DFT results

Task: estimate the PET-OMat-S (machine-learned potential) result for Te replacing Br in SnCs2Br2I4 (#139) (1 of 8 replaced).
Answer: ΔE_sub 2.19 eV

Task: estimate the DFT (PBEsol) result for copper antimony disulfide (#31).
Answer: cell volume per atom 20.2 Å^3/atom
Measurements on CuSbS2 (Pnma) find a volume of 20.69 Å³/atom (diffraction).

Q: What does vdW-DF-cx give for a neutral Sb vacancy (site 2 of 4) in Sb4SSe3I4 (Pm) (24-atom cell, from the pure elements) (remark: doubtful: it includes the strain energy of another functional's geometry)?
A: The defect formation energy is 2.72 eV.

Q: What does DFT (PBEsol) give for ordered Mg0.5Zn0.5O (100) (#65) (15.5 Å thin film)?
A: The γ_surf is 2.96 J/m².

Q: What does DFT (PBEsol) give for SnHgPt (110) (#216) (9.1 Å thin film)?
A: The mean NN distance is 2.726 Å, the distance between the top and bottom atomic planes of the slab is 7.059 Å and the min. internuclear distance is 2.690 Å.

Task: estimate the AM05 result for a neutral single vacancy in fcc aluminum (36-atom supercell, elemental reference states) (remark: doubtful: it includes the strain energy of another functional's geometry).
Answer: defect formation energy 0.87 eV
When Al (fcc, Fm-3m) is measured, the vacancy formation energy is 0.67 eV (weighted average of published experiments).

Task: estimate the SCAN result for ordered GeS0.25Te0.75 (#6) (+4.5% biaxial strain in the (010) plane ({11-20} of the parent hexagonal lattice)).
Answer: calculated widest gap in the density of states around E_F 0.291 eV and calculated HOMO-LUMO gap 0.291 eV

Q: What does DFT (PBEsol) give for the (10-10) surface of FePd (R-3m) (4.6 Å film)?
A: The work function φ is 4.71 eV.

Task: estimate the DFT (PBEsol) result for ordered Cs0.5Rb0.5O (#44).
Answer: highest Gamma-point phonon wavenumber of the calculated cell 835.6 cm^-1 and energy of mixing ΔE_mix (reference states: CsO and RbO, both in space group Immm) 5.935 meV per atom

Task: estimate the DFT (r2SCAN) result for In3PAsSb (#8).
Answer: average distance from P to its 4 nearest neighbors 2.599 Å

Q: What does DFT (PBE) give for lithium aluminum disulfide (11-20) (#156) (11.3 Å thin film) (remark: doubtful: it includes the strain energy of another functional's geometry)?
A: The γ_surf is 0.26 J/m².

Task: estimate the DFT (r2SCAN) result for In substituting for Ga (site 4 of 4) in Ga2BP3 (Pm) (1 in 8) (remark: doubtful: it includes the strain energy of another functional's geometry).
Answer: ΔE_sub 1.17 eV

Q: What does DFT (PBEsol) give for ordered Hf1.5Ti0.5N (010) (#38) (15.0 Å thin film)?
A: The work function φ is 3.64 eV.

Task: estimate the DFT (PBE) result for Cd substituting for In (site 3 of 3) in In6AsSb5 (P-4m2) (1 in 12) (remark: doubtful).
Answer: total magnetic moment per cell 0.179 μ_B and maximum spin magnetic moment on a single atom 0.022 μ_B

Q: What does PBE+D3(BJ) give for SnPtSe4 (C2/m)?
A: The cell volume per atom is 22.9 Å^3/atom.

Q: What does rSCAN give for MoTiZrN3 (#6) (remark: doubtful: it includes the strain energy of another functional's geometry)?
A: The formation energy per atom is -1.44 eV/atom.

Q: What does DFT (PBE) give for hexagonal close-packed iridium (11-20) (6.9 Å thin film)?
A: The mean NN distance is 2.618 Å, the distance between the top and bottom atomic planes of the slab is 5.202 Å and the min. internuclear distance is 2.604 Å.

Q: What does DFT (PBE) give for a neutral Hf vacancy (6-fold site) in WHfN2 (#143) (36-atom supercell)?
A: The electronic DOS in a window of about ±0.4 eV centered on the Fermi energy is 0.231 states/eV per atom.

Task: estimate the DFT (PBEsol) result for 1T-platinum ditelluride.
Answer: cell volume per atom 24.1 Å^3/atom
Experiment gives PtTe2 (P-3m1) a volume of 24.43 Å³/atom (diffraction).

Task: estimate the DFT (r2SCAN) result for a slab model of the (11-20) surface of Al2InN3 (thickness ≈ 10 Å, indices referred to the ordered cell, Y substituted for the outermost In).
Answer: electron affinity 2.21 eV

Q: What does PBE+D3(BJ) give for beta-silicon nitride (0001) (5.8 Å thin film)?
A: The valence band maximum below the vacuum level is 5.96 eV.

Q: What does rev-vdW-DF2 give for rhenium nitride tetrachloride (#79)?
A: The calculated widest gap in the density of states around E_F is 1.189 eV and the calculated HOMO-LUMO gap is 0.881 eV.

Task: estimate the BLYP result for SnMnO4 (#10).
Answer: maximum spin magnetic moment on a single atom 2.712 μ_B

Q: What does DFT (PBEsol) give for CdMg7S6Te2 (P3m1)?
A: The lattice parameter along the a axis is 4.147 Å and the unit cell dimension c is 27.07 Å.

Q: What does DFT (LDA) give for ordered PtGe0.5Si0.5 (#26) (remark: doubtful: it includes the strain energy of another functional's geometry)?
A: The formation energy per atom is -0.53 eV/atom.

Q: What does RPBE+D3 give for B3 aluminum antimonide (110) (6.5 Å thin film) (remark: doubtful)?
A: The work function φ is 4.65 eV.
Measurements on it find a work function of 4.86 eV (single crystal, (110) face, p-type, cleaved facet).

Q: What does DFT (PBEsol) give for a neutral Si vacancy in FeB-type lanthanum monosilicide (#62) (32-atom host supercell, Si-rich regime)?
A: The defect formation energy is 2.32 eV.

Task: estimate the DFT (LDA) result for a neutral Ir vacancy in PtIr (#166) (32-atom host supercell, Pt-rich regime).
Answer: defect formation energy 1.54 eV

Task: estimate the HSE06@PBE result for CdMgZn2O4 (Pm).
Answer: calculated bandgap energy 2.41 eV

Task: estimate the PET-MAD-S 1.6 (machine-learned potential) result for Al2GaIn3P2As4 (#1).
Answer: formation energy per atom -0.47 eV/atom

Q: What does DFT (r2SCAN) give for ordered Si0.5Ge0.5 (010) (#40) (hydrogen-terminated film, 11.1 Å thick)?
A: The calculated direct gap E_g,dir is 1.339 eV.

Task: estimate the PET-MAD-S 1.6 (machine-learned potential) result for a neutral Al vacancy (site 1 of 4) in Al9WTi2 (#123) (24-atom supercell, elemental reference states).
Answer: defect formation energy 0.86 eV